Calculated properties

At the DFT-r2SCAN level, Cd2Be4Se3S3 (P1) (remark: doubtful) shows an average electron effective mass of 0.29 m_0.
At the r2SCAN+D3(BJ) level, Te (#152) shows an atomic volume of 34 Å³ per atom. As measured, it has a volume of 33.77 Å³/atom (diffraction).